Computed values

Ti6ON (No. 163) by r²SCAN with the coupling to phonons -> electronic specific heat coefficient γ calculated with r2SCAN 11.27 mJ/(mol K²)
AlFeSi (No. 99) by r²SCAN -> resistivity × mean free path (ρλ) 16.7 10⁻¹⁶ Ω m², resistivity × electron MFP, best axis 15.9 10⁻¹⁶ Ω m², resistivity–mean free path product along the least favorable axis 18.6 10⁻¹⁶ Ω m², current spin polarization (I_maj − I_min)/(I_maj + I_min) 0.00 %
lanthanum oxytelluride (No. 164) by r²SCAN -> volume 22.6 Å^3/atom; vs expt.: La2O2Te (I4/mmm): volume 22.13 Å³/atom (diffraction)
LiTa3O8 (C2/c) by HSE -> computed energy gap 4.99 eV
Cr5Se6S2 (No. 164) by r²SCAN -> maximum local magnetic moment 2.80 μB, net magnetization 0.37 T, absolute spin polarisation at the Fermi level 74 %, lowest energy among non-FM spin configurations, referenced to FM -12 meV per magnetic atom
Ba3ZnNb2O9 (P-3m1) by r²SCANh, of the electrons alone, at long wavelengths -> n_max − n_min 0.023, index of refraction 2.121
indium orthovanadate (No. 63), temperature: 300, mass of: In, mass: 50.9 by Boltzmann equation in r²SCAN, with In's mass set to 50.9 -> orientation-averaged phonon thermal conductivity at 300 K from the Boltzmann transport equation using r²SCAN and a modified mass for one element 13.31 W m-1 K-1, maximum directional κL at 300 K from the r2SCAN phonon Boltzmann transport equation with one element's mass modified 16.24 W m-1 K-1, r2SCAN BTE phonon thermal conductivity κph in the direction of poorest heat conduction at 300 K, with one element assigned a different mass 10.74 W m-1 K-1, r2SCAN-BTE phonon thermal conductivity anisotropy factor (highest/lowest direction) at 300 K after changing the atomic mass of one element 1.51, orientationally averaged lattice thermal conductivity κl at 300 K with monoisotopic elements and mass substitution on one species (Peierls–Boltzmann equation, r2SCAN) 13.33 W m-1 K-1, r²SCAN BTE mode-averaged phonon linewidth normalized by frequency at 300 K with mass substitution on one element 1.39 %
wittichenite (Cu3BiS3) by r²SCAN -> mass density 6.12 g/cm³, energy relative to the most stable decomposition products 12 meV/atom, cohesive energy Ec 3.55 eV/atom; vs expt.: density 6.19 g/cm³ (wittichenite, calculated from X-ray cell)
C14 ZrAl2 (P63/mmc) by r²SCAN -> net magnetic moment μ 0.00 μ_B/atom
AgY2S (No. 63) by r²SCAN -> phonon MFP at 50% of cumulative κL at 300 K from the Boltzmann transport equation with r2SCAN 16.9 nm, Γ_4ph/Γ_total of heat-carrying phonons at 300 K (r2SCAN, BTE) 10.0 %
Hf2YN3 (No. 194) by r²SCAN -> formation energy per atom -1.84 eV/atom
Al2BeS4 (No. 82), temperature: 600, bands: hse06, carriers: holes, doping: 19 by strained cells' levels (r²SCAN, without spin-orbit coupling) -> hole deformation potential Ξh 1.3 eV
SnIrCa (No. 62) by G₀W₀@r²SCAN -> excited-electron lifetime at 2 eV from one-shot GW 4.9 fs, inelastic mean free path of electrons at 2 eV from one-shot GW 2.5 nm, inelastic mean free path of electrons at 5 eV from one-shot GW 0.6 nm, G0W0 quasiparticle lifetime of holes 2 eV below the Fermi level 5.1 fs, hot-hole inelastic mean free path λh at 2 eV from one-shot GW 0.48 nm
Ir3Co (No. 139) by r²SCAN -> net magnetic moment μ 0.66 μ_B/atom
Bi2Ag4O5 (No. 52) by r²SCAN -> modulus of elasticity in shear 18 GPa, modulus of elasticity in tension 48 GPa
Cu3La4Sb8 (No. 121) by r²SCAN -> Ep,mid/Ep,max of the three principal plasma energies 1, flat-surface solar absorptance 47 %, visible light transmittance of a film 200 nm thick 0.00 %, plasmonic figure of merit −ε′/ε″ at 555 nm 0.00, R at 555 nm 42 %, polarised reflectance contrast ΔR at 555 nm 4 points
In5P3S3 (No. 8), temperature: 900, bands: hse06, carriers: electrons, doping: 19 by AMSET without the carriers' screening of phonons (r²SCAN's bands fitted to HSE06's, with spin-orbit coupling) -> μe (AMSET, 900 K) 82 cm² V⁻¹ s⁻¹, AMSET electron mobility along the second-best axis at 900 K 83 cm² V⁻¹ s⁻¹, ratio of POP to total scattering rate for electrons in the pristine crystal at T = 900 K 96 %, Fröhlich scattering rate for electrons in the pristine material at 900 K 109.4 per ps, AMSET carrier mobility at an n-type doping level of 10¹⁹ cm⁻³ and T = 900 K 68 cm² V⁻¹ s⁻¹, electrical conductivity σ calculated with AMSET for 10¹⁹ cm⁻³ electron doping at 900 K 109 S/cm
chalcopyrite-type zinc tin antimonide, (110) face by r²SCAN+rVV10 -> surface energy σ 0.66 J/m2
BeZnTe2 (No. 122) by DD-r²SCANH with spin-orbit coupling -> Eg^dir − Eg (DD-r2SCANH) 0.07 eV
BeHf3N (No. 63) by r²SCAN -> mass density 12.08 g/cm³, energy relative to the most stable decomposition products -19 meV/atom, cohesive energy Ec 6.51 eV/atom, density of states at the Fermi level 0.67 per eV per atom
La5SbTe4 (I4/mmm), (110) surface by r²SCAN+rVV10 -> electron work function 2.97 eV
iron disilicide (No. 225) by r²SCAN -> TD-DFT optical penetration depth δp at λ = 30.4 nm 62.6 nm, TD-DFT optical penetration depth δp at λ = 58.4 nm 16.0 nm, 30.4 nm reflectivity calculated with time-dependent DFT 0.38 %, 58.4 nm reflectivity calculated with time-dependent DFT 19.8 %
Ag2CuSbSe4 (I-4) by r²SCAN+rVV10 -> net magnetic moment μ 0.00 μ_B/atom
CrP2O7 (P21) by r²SCAN -> modulus of elasticity in shear 46 GPa, modulus of elasticity in tension 113 GPa
Sc5SiSe5 (No. 12), (001) face by r²SCAN -> electron work function 4.39 eV
β-tricadmium tellurate by r²SCAN -> net magnetic moment μ 0.00 μ_B/atom
ScTi3N4 (R-3m) by GGA-PBEsol -> modulus of elasticity in shear 197 GPa, modulus of elasticity in tension 477 GPa
RbLa2CuS4 (Cmcm) by r²SCAN -> net magnetic moment μ 0.00 μ_B/atom
Ga5RhTi6 (No. 71) by r²SCAN -> maximum local magnetic moment 0.47 μB, net magnetization 0.00 T, absolute spin polarisation at the Fermi level 0.00 %
ilmenite sodium metaniobate, (0001) face by r²SCAN -> surface energy σ 0.45 J/m2
ZnAlAsS (R3m) by G0W0 with spin-orbit coupling -> computed energy gap 2.62 eV
Zn2GeSiN4 (No. 4) by derived from AMSET without the carriers' screening of phonons (r²SCAN's bands fitted to HSE06's, with spin-orbit coupling), and from the phonons' Boltzmann equation (r²SCAN) -> n-type zT_max at 600 K with κ_lat extrapolated from 300 K 0.0089